First-principles data

According to PBEsol, tetragonal InAlAsSb (P4/mmm, No. 123) has a volume per atom of 23.0 Å³/atom. According to optB88-vdW, cubic Lu₃TlC (Pm-3m, No. 221) has a volume per atom of 21.5 Å³/atom. According to rev-vdW-DF2, monoclinic BiSeI (P2₁/m, No. 11) (ε_biax = -1% in the (100) plane) (remark: doubtful) has a directional harmonic mean hole mass ⟨1/mh*⟩⁻¹ of 0.873 m0. According to SevenNet-0 (machine-learned potential), tetragonal MgZn₄STe₄ (I-4m2, No. 119) has a volume per atom of 28.4 Å³/atom. At the PBE+U level, tetragonal Ag₂MnGeO₅ (P4/nmm, No. 129) shows a lattice constant a of 6.704 Å and a c-axis lattice parameter of 5.391 Å. According to PBEsol, LiZnAs (P63mc) has a directional harmonic mean hole mass ⟨1/mh*⟩⁻¹ of 0.150 m0, a Hill shear modulus of 37.57 GPa, a Young's modulus (Voigt–Reuss–Hill average) of 94.00 GPa, a single-crystal elastic constant C11 of 120.0 GPa and a single-crystal elastic constant C12 of 57.24 GPa. At the SCAN level, orthorhombic Ba₃SnO₄ (Amm2, No. 38) shows an enthalpy of formation of -2.52 eV atom⁻¹. According to mBEEF, BeCd2Te2Se (Cm) (remark: doubtful: it includes the strain energy of another functional's geometry) has an enthalpy of formation of -0.46 eV atom⁻¹. According to r2SCAN, Pr2Fe2O3Se2 (I4/mmm) has an enthalpy of formation of -2.29 eV atom⁻¹. At the r2SCAN level, tetragonal Ta₃B₂ (P4/mbm, No. 127) shows a DOS within ~0.2 eV of EF of 0.249 states/eV per atom, a Hill shear modulus of 200.6 GPa, a Young's modulus (Voigt–Reuss–Hill average) of 483.2 GPa, a single-crystal elastic constant C11 of 566.5 GPa, a single-crystal elastic constant C12 of 115.9 GPa and a single-crystal elastic constant C13 of 149.0 GPa. According to LDA, cubic Rb₃CoH₆ (Fm-3m, No. 225) has a volume per atom of 14.1 Å³/atom. At the PBEsol level, orthorhombic SrAuIn (Pnma, No. 62) shows a DOS within ~0.4 eV of EF of 0.496 states/eV per atom, a Hill shear modulus of 20.92 GPa, a Young's modulus (Voigt–Reuss–Hill average) of 55.90 GPa, an isotropic Poisson ratio (VRH) of 0.336, a polycrystalline longitudinal elastic wave velocity vl of 3.125 km/s and an aggregate shear-wave velocity VS of 1.554 km/s. According to HSE06, tetragonal MnRh₅Co₂ (I4/mmm, No. 139) has a magnetic moment per atom of 1.36 Bohr magnetons per atom. According to r2SCAN+rVV10, monoclinic Ta₂HgBr₆ (C2/m, No. 12) (remark: doubtful: it includes the strain energy of another functional's geometry) has an enthalpy of formation of -0.96 eV atom⁻¹. At the r2SCAN+rVV10 level, triclinic C₇H₅Br₂NO₂ (P-1, No. 2) shows a directional harmonic mean hole mass ⟨1/mh*⟩⁻¹ of 2.602 m0. According to rVV10, triclinic C₆H₁₂N₂O₈ (P-1, No. 2) (pressurized to 2 GPa) has a volume per atom of 7.9 Å³/atom. In experiments on C6H12N2O8 (P-1) at ambient pressure, the volume is 8.99 Å³/atom (120 K, diffraction). According to PBEsol, monoclinic CsAgS₃ (C2/c, No. 15) (ε_biax = +2% in the (001) plane) has a directional harmonic mean hole mass ⟨1/mh*⟩⁻¹ of 1.413 m0, a strain energy of 1.382 meV/atom and an average in-plane stress (tensile positive) of 0.438 GPa. At the PBEsol level, tetragonal CaIn₂Se₄ (P-42m, No. 111) shows a volume per atom of 31.6 Å³/atom. At the vdW-DF-cx level, monoclinic Sc₂Te₂ClBr (Cm, No. 8) (remark: doubtful: it includes the strain energy of another functional's geometry) shows an enthalpy of formation of -1.58 eV atom⁻¹. At the PBEsol level, CdGa2Te4 (P-42m) shows an energy at which optical absorption first reaches 10 per micrometre of 1.732 eV, an optical reflectivity at a wavelength of 589 nm of 36.70 %, a refractive index n (λ = 589 nm) of 3.850, an extinction coefficient at 589 nm of 0.898, a refractive index n (λ = 193 nm) of 1.220 and an extinction coefficient at 193 nm of 2.238. Experimentally, CdGa2Te4 (I-4) has a refractive index of 3 (spectroscopic ellipsometry). According to WC, Zr2MoC2 (P-6m2) (on the lattice of Ti2MoC2) has a calculated electronic band gap of 0.00 eV. At the r2SCAN level, Cs2LiYI6 (Fm-3m) (+1% uniaxial strain along [110]) (remark: doubtful) shows an electron band mass of 1.01 m0. At the SCAN+rVV10 level, triclinic MnBiAsO₅ (P-1, No. 2) shows a magnetic moment per atom of 0.00 Bohr magnetons per atom. According to PBEsol, tetragonal Co₄PtCu₄ (I4/mmm, No. 139) has a DOS within ~0.2 eV of EF of 1.050 states/eV per atom, a spin polarisation of the electronic states near the Fermi level of -68.12 % and a maximum local spin moment of 1.599 μ_B.